Calculated properties

At the r²SCAN+rVV10 level, FeRhPtAl (Pmmm) (at 4.5 GPa) shows a density of electronic states g(E) within roughly 0.2 eV on either side of the Fermi level of 0.593 states/eV per atom, a mean carrier speed at the Fermi energy of 3.399 10⁵ m/s, a degree of spin polarisation around E$_{F}$ of -72.51 % and a highest spin magnetic moment among all atomic sites of 3.232 μB.

At the GGA-PBE level, intermetallic WRe$_{7}$ (Pmmm) shows a density of electronic states g(E) within roughly 0.2 eV on either side of the Fermi level of 0.804 states/eV per atom.

At the GGA-PBEsol level, cobalt monoaluminide (CoAl) (P2$_{1}$3) (biaxially strained by +1.2% in the (111) plane) shows a density of electronic states g(E) within roughly 0.2 eV on either side of the Fermi level of 0.806 states/eV per atom, an energy relative to the unstrained structure of 3.161 meV atom⁻¹ and a mean in-plane stress (negative in compression) of 3.546 GPa.

At the PW91 level, fcc cobalt metal (biaxially strained by +2.4% in the (001) plane) shows a density of electronic states g(E) within roughly 0.2 eV on either side of the Fermi level of 1.221 states/eV per atom, a mean carrier speed at the Fermi energy of 3.599 10⁵ m/s, a degree of spin polarisation around E$_{F}$ of -74.62 % and a highest spin magnetic moment among all atomic sites of 1.740 μB. Experiment gives Co (cubic close-packed (fcc), nanocrystalline, Fm-3m) an ordered moment of 1.8 μB (film, 21.6 nm, for Co, 300 K, SQUID magnetometry).

At the GGA-PBEsol level, intermetallic IrRhPd$_{2}$ (C2/m) shows a density of electronic states g(E) within roughly 0.2 eV on either side of the Fermi level of 1.459 states/eV per atom and a mean carrier speed at the Fermi energy of 3.431 10⁵ m/s.

At the PW91 level, Pb$_{3}$C$_{2}$Ge (P3m1) shows a density of electronic states g(E) within roughly 0.2 eV on either side of the Fermi level of 0.218 states/eV per atom.

According to RPBE, palladium (Pd) (ε = +1% along [111], all other strain components zero) has a density of electronic states g(E) within roughly 0.2 eV on either side of the Fermi level of 2.322 states/eV per atom, a mean carrier speed at the Fermi energy of 2.566 10⁵ m/s, an energy relative to the unstrained structure of 1.136 meV atom⁻¹ and a uniaxial stress (tension positive) of 2.068 GPa.

According to GGA-PBE, Nb$_{4}$TiCN$_{4}$ (R3m) has a density of electronic states g(E) within roughly 0.2 eV on either side of the Fermi level of 0.454 states/eV per atom.

According to r²SCAN, the titanium tungsten nitride TiWN$_{2}$ (P$\bar{6}$m2) has a density of electronic states g(E) within roughly 0.2 eV on either side of the Fermi level of 0.174 states/eV per atom and a mean carrier speed at the Fermi energy of 2.608 10⁵ m/s.

According to LDA, trigonal GaVC2 (P3m1, #156) (+1.2% equibiaxial strain in (0001)) has a density of electronic states g(E) within roughly 0.2 eV on either side of the Fermi level of 0.289 states/eV per atom.

According to GGA-PBEsol, Ni$_{4}$SiGe$_{3}$ (Pm) ((010) biaxial strain, ε$_{∥}$ = +3%, ε$_{⊥}$ = 0) has a density of electronic states g(E) within roughly 0.2 eV on either side of the Fermi level of 0.364 states/eV per atom.

At the PW91 level, C15 NaPt$_{2}$ (at a pressure of 2.5 GPa) shows a density of electronic states g(E) within roughly 0.2 eV on either side of the Fermi level of 0.404 states/eV per atom.

According to GGA-PBEsol, Ta$_{2}$O$_{4}$Se (C2/m) (at a pressure of 6 GPa) has a density of electronic states g(E) within roughly 0.2 eV on either side of the Fermi level of 0.213 states/eV per atom.

According to GGA-PBEsol, TiNiGeSi (Pm) (+1% uniaxial strain along [100]) has a density of electronic states g(E) within roughly 0.2 eV on either side of the Fermi level of 0.589 states/eV per atom, an energy relative to the unstrained structure of 0.635 meV atom⁻¹ and a uniaxial stress (tension positive) of 1.666 GPa.

At the WC level, Mg$_{6}$Zn$_{2}$CN (P4/mmm) shows a density of electronic states g(E) within roughly 0.2 eV on either side of the Fermi level of 0.332 states/eV per atom.

According to GGA-PBEsol, the barium phosphide Ba$_{3}$P (P6$_{3}$/mcm) (at a pressure of 6 GPa) (remark: doubtful) has a density of electronic states g(E) within roughly 0.2 eV on either side of the Fermi level of 0.762 states/eV per atom.

At the GGA-PBE level, TiHf (R-3m) shows a density of electronic states g(E) within roughly 0.2 eV on either side of the Fermi level of 1.613 states/eV per atom and a mean carrier speed at the Fermi energy of 3.783 10⁵ m/s.

At the RPBE level, an isolated sheet of zirconium tin selenide ZrSnSe$_{4}$ (uniaxial ΔL/L$_{0}$ = +2.4% along the in-plane direction orthogonal to a shortest lattice vector) shows a density of electronic states g(E) within roughly 0.2 eV on either side of the Fermi level of 0.226 states/eV per atom, an energy relative to the unstrained structure of 3.161 meV atom⁻¹ and a uniaxial membrane stress (negative in compression) of 1.050 N/m.

At the SCAN level, SnSeTe (P3m1) (-2.25% uniaxial strain along [1-100]) shows a density of electronic states g(E) within roughly 0.2 eV on either side of the Fermi level of 0.458 states/eV per atom and a mean carrier speed at the Fermi energy of 6.737 10⁵ m/s.

At the revPBE level, hexagonal WC (P-6m2) (on the lattice of WN) shows a density of electronic states g(E) within roughly 0.2 eV on either side of the Fermi level of 0.125 states/eV per atom.

At the GGA-PBE level, the tin lead silicide Sn$_{3}$Pb$_{2}$Si (P3m1) shows a density of electronic states g(E) within roughly 0.2 eV on either side of the Fermi level of 0.158 states/eV per atom.

According to r²SCAN, LaNiBN (P4/nmm) ((100) biaxial strain, ε$_{∥}$ = +3%, ε$_{⊥}$ = 0) has a density of electronic states g(E) within roughly 0.2 eV on either side of the Fermi level of 0.455 states/eV per atom.

According to LDA, MAX-phase Mo$_{2}$GaC (biaxially strained by -1.2% in the (0001) plane) has a density of electronic states g(E) within roughly 0.2 eV on either side of the Fermi level of 0.569 states/eV per atom.

According to LDA, Hg5STe4 (R3m) has a density of electronic states g(E) within roughly 0.2 eV on either side of the Fermi level of 0.048 states/eV per atom.

At the GGA-PBEsol level, intermetallic Re$_{2}$AgGa (P4/mmm) (at a pressure of 8 GPa) shows a density of electronic states g(E) within roughly 0.2 eV on either side of the Fermi level of 0.798 states/eV per atom and a mean carrier speed at the Fermi energy of 4.621 10⁵ m/s.

According to r²SCAN, intermetallic Fe$_{2}$PtNi (Pmm2) ((010) biaxial strain, ε$_{∥}$ = -1.5%, ε$_{⊥}$ = 0) has a density of electronic states g(E) within roughly 0.2 eV on either side of the Fermi level of 0.787 states/eV per atom, a mean carrier speed at the Fermi energy of 3.305 10⁵ m/s, a degree of spin polarisation around E$_{F}$ of -65.91 % and a highest spin magnetic moment among all atomic sites of 2.968 μB.

According to GGA-PBEsol, intermetallic ThRu$_{2}$ (Fd$\bar{3}$m) (biaxially strained by +2% in the (001) plane) (remark: doubtful: the average over energy may be far from the value at the Fermi level itself, and can even change the other way) has a density of electronic states g(E) within roughly 0.2 eV on either side of the Fermi level of 1.182 states/eV per atom.

According to GGA-PBE, intermetallic FePtPdNi (Pmmm) has a density of electronic states g(E) within roughly 0.2 eV on either side of the Fermi level of 0.797 states/eV per atom, a mean carrier speed at the Fermi energy of 3.230 10⁵ m/s, a degree of spin polarisation around E$_{F}$ of -55.30 % and a highest spin magnetic moment among all atomic sites of 3.285 μB.

At the LDA level, CdNSe$_{3}$ (C2/m) (in the unit cell of ZnNSe$_{3}$) shows a density of electronic states g(E) within roughly 0.2 eV on either side of the Fermi level of 0.296 states/eV per atom.

At the GGA-PBEsol level, hcp lanthanum metal (P6$_{3}$/mmc) (biaxially strained by -0.8% in the (0001) plane) shows a density of electronic states g(E) within roughly 0.2 eV on either side of the Fermi level of 1.832 states/eV per atom, a mean carrier speed at the Fermi energy of 3.823 10⁵ m/s, an energy relative to the unstrained structure of 0.618 meV atom⁻¹ and a mean in-plane stress (negative in compression) of -0.393 GPa.

According to GGA-PBEsol, intermetallic SnBi (I$\bar{4}$m2) (biaxially strained by +2.4% in the (100) plane) has a density of electronic states g(E) within roughly 0.2 eV on either side of the Fermi level of 0.536 states/eV per atom, a mean carrier speed at the Fermi energy of 11.57 10⁵ m/s and a mean in-plane stress (negative in compression) of 0.672 GPa.

According to LDA, the tantalum titanium carbide Ta$_{2}$TiC$_{3}$ (I4/mmm) has a density of electronic states g(E) within roughly 0.2 eV on either side of the Fermi level of 0.317 states/eV per atom.